DFT results

compound & symmetry & case & functional & remark & result & expt. \\
\hline
TlAg₃Se₂ & #12 & (001) in-plane biaxial strain of -1.6% & PET-OMAD-S (machine-learned potential) & - & mean atomic volume 22.3 Å^3/atom & - \\
WMoCu₅Ir & #38 & - & r2SCAN meta-GGA & - & calculated density 12.53 g/cm³; average nearest-neighbour interatomic distance 2.542 Å; length of lattice vector a 4.268 Å; b 5.325 Å; cell length c 9.211 Å; average Cu-site bond length (12 nearest neighbors) 2.643 Å & - \\
hexagonal-diamond germanium & - & (101̄0) in-plane biaxial strain of +2.4% & GFN1-xTB (tight binding) & without LO-TO splitting & ω_max(Γ) 227 cm-1 & unstrained Ge (4-layer polytype, P63/mmc): highest zone-centre phonon 299 cm⁻¹ (powder, Raman) \\
Hg₂ZnS₃ & #119 & - & Stillinger-Weber (force field) & - & isotropic shear modulus μ (Hill approximation) 21.68 GPa; aggregate Young's modulus Y (VRH) 59.30 GPa; single-crystal elastic constant C11 118.3 GPa; single-crystal elastic constant C12 49.88 GPa; single-crystal elastic constant C13 59.78 GPa; single-crystal elastic constant C33 96.82 GPa & - \\
calcium hydride bromide & #194 & - & SCAN & - & formation enthalpy -1.53 eV per atom & - \\
Cd4TeSe2S & P-42m & - & PW91 & - & compression modulus 46 GPa & - \\
TaNbN₂ & #25 & - & r2SCAN+rVV10 & - & calculated VBM–CBM gap 0.00 eV & - \\
HfZrW₄ & #216 & - & GGA-PBE & - & formation enthalpy -0.16 eV per atom & - \\